α-PbO2-type SnO2 [Pbcn], -4.5% biaxial strain in the (100) plane / rigid-ion Morse (force field) / V/N 11.3 Å3/atom; vs expt.: unstrained SnO2 (P42/mnm): volume 11.92 Å³/atom (diffraction)
O<sub>6</sub>Pb<sub>2</sub>RuTa [P4/mmm], at p = 5 GPa / r²SCAN / V/N 12.7 Å3/atom
Cl<sub>12</sub>NiTa<sub>2</sub> [P-1], -3.6% uniaxial strain parallel to [100] / r2SCAN+rVV10 / V/N 22.9 Å3/atom
C<sub>6</sub>H<sub>5</sub>NTe<sub>3</sub> [P2<sub>1</sub>/m], at p = 1 GPa / r2SCAN+D3(BJ) / V/N 13.9 Å3/atom